DFT results

Task: estimate the TPSS result for Ta₂HfSi₆ in C222.
Answer: calculated E_gap 0.00 eV

Q: What does rev-vdW-DF2 give for Zr₃RuPt₂ in P4/mmm?
A: The calculated E_gap is 0.00 eV.

Q: What does SCAN0 give for CsKCl2 in R-3m?
A: The calculated E_gap is 5.46 eV.

Q: What does r2SCAN give for AlGa₃O₄F₄ in P6̄m2?
A: The calculated E_gap is 3.38 eV.

Task: estimate the PBEsol+D3 result for antiperovskite Sr₃SnO in Pm3̄m (+1.6% [001] uniaxial strain).
Answer: calculated E_gap 0.00 eV

Q: What does DSH give for SrGeV2O8 in C2/m?
A: The calculated E_gap is 6.41 eV.

Task: estimate the HSE06 result for GeBi₂Te₄ in R3̄m.
Answer: calculated E_gap 1.00 eV
Measurements on it find a band gap of 0.2 eV (0 K).

Task: estimate the HSE06 result for AgHg₂InSe₄ in I4̄2m.
Answer: calculated E_gap 0.40 eV

Task: estimate the HSE06 result for HfIrCu in Cmcm ((010) plane strained biaxially by +0.8%).
Answer: calculated E_gap 0.00 eV

Q: What does HSE06@PBE give for tetragonal MgF₂?
A: The calculated E_gap is 9.34 eV.
Experiment gives it a band gap of 12.2 eV.

Q: What does PBE0 give for 1T-HfSe2 in P-3m1 (at 1.5 GPa)?
A: The calculated E_gap is 1.72 eV.
In the lab, HfSe2 (P-3m1) shows a band gap of 1.13 eV (n-type).

Q: What does HSEsol give for 3R-NbS₂ ((0001) plane strained biaxially by +1%)?
A: The calculated E_gap is 0.00 eV.
Experiment gives unstrained NbS2 (P63/mmc) a band gap of 0 eV (a metal, no gap).